Simulation summary

PET-OMat-S (machine-learned potential) gives HfNb2Si6 (C222) a formation energy of -0.5 eV/atom.

MACE-MPA-0 (machine-learned potential) predicts that Zn3N2 (P63/mmc) has a formation energy of 0.1 eV/atom. Experiment gives Zn3N2 (Ia-3) a formation enthalpy of -43.5 kJ/mol (powder, high-temperature oxide melt drop solution calorimetry).

MS-B86bl gives tetragonal LaAg2GaS4 (I-4) a formation energy of -0.8 eV/atom.

SevenNet-0 (machine-learned potential) gives tetragonal Ag2ZnPbSe4 (I-4) a formation energy of -0.3 eV/atom.

DFT-r2SCAN gives CsZnAs (P-6m2) a formation energy of -0.6 eV/atom.

DFT (LDA) gives cubic Mg3Co4Si4 (I-43m) (remark: doubtful: it includes the strain energy of another functional's geometry) a formation energy of -0.5 eV/atom.

RPA@r2SCAN gives LiBeSb (F-43m) a formation energy of -0.3 eV/atom.

DFT-PBEsol predicts that trigonal Ge3S2Te (P-3m1) has a formation energy of -0.2 eV/atom.

optB88-vdW predicts that La2Rh4NiPtB2 (I4/mmm) has a formation energy of -0.7 eV/atom.

DFT-r2SCAN predicts that NbCd3 (Pm-3m) has a formation energy of 0.1 eV/atom.

DFT-HSE06 predicts that tetragonal Ti2MoSb (P4/mmm) (remark: doubtful: it includes the strain energy of another functional's geometry) has a formation energy of -0.4 eV/atom.

mBEEF gives tetragonal K2TiH5 (P4/mmm) (remark: doubtful: it includes the strain energy of another functional's geometry) a formation energy of -0.2 eV/atom.

DFT (LDA) predicts that tetragonal Sn4GeSe5 (I4) (remark: doubtful: it includes the strain energy of another functional's geometry) has a formation energy of -0.4 eV/atom.

DFT-r2SCAN predicts that cubic Ca3InPd4 (Im-3m) has a formation energy of -0.7 eV/atom.

MS-B86bl gives rhombohedral Ga2Al2PSb3 (R3m) a formation energy of -0.2 eV/atom.

DFT (LDA) predicts that monoclinic AgHgInSe3 (Cm) (remark: doubtful: it includes the strain energy of another functional's geometry) has a formation energy of -0.3 eV/atom.

DFT-PBEsol gives CsNa2As (Fm-3m) a formation energy of -0.3 eV/atom.

DFT-PBEsol predicts that tetragonal PbF2 (P4_2/mnm) has a formation energy of -2.3 eV/atom. Experimentally, PbF2 (orthorhombic, Pnma) has a formation enthalpy of -664 kJ/mol.

DFT (LDA) gives Ta2NiAl3 (R-3m) a formation energy of -0.5 eV/atom.

DFT-HSE06 predicts that tetragonal Ni8Al3B (P422) has a formation energy of -0.2 eV/atom.

DFT-r2SCAN predicts that orthorhombic Al2Ga2N2PAs (Fmm2) has a formation energy of -0.5 eV/atom.

DFT-r2SCAN predicts that Ba2SrCa (F-43m) has a formation energy of 0.0 eV/atom.

OFR2 gives tetragonal Hf2Au3Rh (P4mm) a formation energy of -0.7 eV/atom.

DFT-r2SCAN gives Sr2RhAl (R3m) a formation energy of -0.5 eV/atom.

WC gives tetragonal AgIn5 (P4/mmm) (remark: doubtful: it includes the strain energy of another functional's geometry) a formation energy of 0.0 eV/atom.

RPA@r2SCAN predicts that hexagonal LiSnN (P6_3mc) has a formation energy of -0.2 eV/atom.

DFT-r2SCAN gives rhombohedral BaZrP2 (R-3m) a formation energy of -1.4 eV/atom.

DFT (LDA) gives tetragonal Mg2IrPtCu4 (I4/mmm) (remark: doubtful: it includes the strain energy of another functional's geometry) a formation energy of -0.2 eV/atom.

AM05 gives Ni3In2Sn (P6/mmm) a formation energy of -0.3 eV/atom.

DFT-HSE06 gives NbGa (Cmmm) (remark: doubtful: it includes the strain energy of another functional's geometry) a formation energy of -0.3 eV/atom.

DFT-HSE06 predicts that hexagonal Ti3Ir2Ga3 (P-62m) (remark: doubtful: it includes the strain energy of another functional's geometry) has a formation energy of -0.8 eV/atom.

DFT (LDA) predicts that D019 Ti3In (P63/mmc) has a formation energy of -0.2 eV/atom.